Calculations on Na₂GaH₅ [P4/mmm, #123] with DFT-PBEsol (remark: doubtful: the gap is so narrow that the bands may be crossed or inverted) yield a calculated minimum direct band gap of 0.470 eV.
With DFT-HSE06, we obtain for PbHfS₃ [R-3, #148] a calculated minimum direct band gap of 2.506 eV.
With TASK, we obtain for C₈H₁₂S₄ [P-1, #2] (at 0.5 gigapascals) a calculated minimum direct band gap of 2.025 eV.
Calculations on cotunnite (lead(II) chloride) [Pnma, #62] (sheared by +0.75% between the [010] and [100] axes) with evGW@r2SCAN yield a calculated minimum direct band gap of 5.923 eV. Measurements on PbCl2 (Pnma) find a band gap of 4.86 eV (probably a direct gap, at an unstated temperature, from optical spectra, on microcrystals embedded in NaCl).
With optB88-vdW, we obtain for Na₂YLaO₄ [P2/m, #10] a calculated minimum direct band gap of 4.209 eV.
Calculations on Li₂SnTe₃ [Imm2, #44] with DFT (LDA) yield a calculated minimum direct band gap of 0.531 eV.
Calculations on Mg₂Al₂Te₅ [P-3m1, #164] with r2SCAN+D3(BJ) yield a calculated minimum direct band gap of 1.335 eV.
With HSE06+D3, we obtain for Mg₂CdI₆ [C2/m, #12] (at 2 gigapascals) a calculated minimum direct band gap of 3.445 eV.